First-principles data

crystal; space group; case; method; remark; result; measured
Sc₅SnBi₄ intermetallic; I4/m, No. 87; (001) face, thickness t = 8.9 Å; r2SCAN+D3(BJ)+SOC; doubtful: it includes the strain energy of another functional's geometry; specific surface energy 0.78 J/m2; -
Pd₃Mg intermetallic; Fmmm, No. 69; -; r2SCAN; -; volume 15.3 Å³/atom; -
TiTa₂W₅ intermetallic; I4/mmm, No. 139; Mn_Ti, substituted fraction x = 1/4; r2SCAN; -; "lattice parameter a 6.367 Å; c-axis lattice parameter 6.376 Å; mean dopant–neighbour distance over the 8 closest atoms 2.707 Å; relative change in volume per atom -0.912 %"; -
hafnium zinc indium nitride (Hf₄ZnInN₂); P6̄m2, No. 187; Ni_Zn, substituted fraction x = 1/4; N12; -; density of states N(E) averaged over approximately E_F ± 0.4 eV 0.391 states/eV per atom; -
NbCuAl₂ intermetallic; P4/mmm, No. 123; Pd_Cu, substituted fraction x = 1/8; optB88-vdW; doubtful: it includes the strain energy of another functional's geometry; substitution energy E_sub -0.76 eV; -
NaO3Cl; P213; -; PBEsol; -; volume 14.2 Å³/atom; volume = 14.12 Å³/atom (diffraction)
Sn3GeO4; P1; -; r2SCAN+rVV10; -; volume 18.1 Å³/atom; -
Pb2Cd2SnSe5; C2/m; -; r2SCAN; -; "lattice parameter a 7.301 Å; unit cell dimension b 4.215 Å; c-axis lattice parameter 17.30 Å"; -
Zn₇CdS₆Se₂; P1, No. 1; Te_Se (next to 4 Zn), substituted fraction x = 1/4; r2SCAN; -; "calculated largest energy gap near the Fermi level 1.794 eV; calculated highest occupied to lowest unoccupied eigenvalue gap 1.794 eV"; -
CoCr2O4; I41/amd; Ga substituting for Co, 1 in 4; r2SCAN; -; "lattice parameter a 5.893 Å; c-axis lattice parameter 8.344 Å; mean dopant–neighbour distance over the 4 closest atoms 1.895 Å; relative change in volume per atom 0.479 %"; -
ceria (CeO₂); Fm3̄m, No. 225; -; RS-DDH; -; "calculated largest energy gap near the Fermi level 3.504 eV; calculated highest occupied to lowest unoccupied eigenvalue gap 3.504 eV"; band gap = 3.2 eV (approximate value)
Sc₅MnCu₄ intermetallic; P4/mmm, No. 123; (110) face, thickness t = 6.7 Å; HISS; doubtful; net magnetic moment μ 0.20 Bohr magnetons per atom; -
CoPd9Cu2; P4/mmm; neutral Pd-on-Cu antisite, 48-atom cell; N12; "not the ground state; doubtful"; total magnetic moment per cell 12.83 Bohr magnetons; -
FrSeO₂F(010); P2₁/m, No. 11; thickness t = 16.5 Å; PBEsol; doubtful: the cell isn't fully relaxed; specific surface energy 0.18 J/m2; -
yttrium scandium gallium nitride (Y₂Sc₃GaN₆); C2/m, No. 12; Oᵢ[0], periodic cell with 36 atoms; DD-RSH-CAM; -; "calculated largest energy gap near the Fermi level 1.976 eV; calculated highest occupied to lowest unoccupied eigenvalue gap 1.976 eV"; -
Ca3V2O8; C2/m; Ir substituting for Ca (site 1 of 2), 1 in 12; B3LYP; -; "total magnetic moment per cell 1 Bohr magnetons; maximum local spin moment 0.832 Bohr magnetons"; -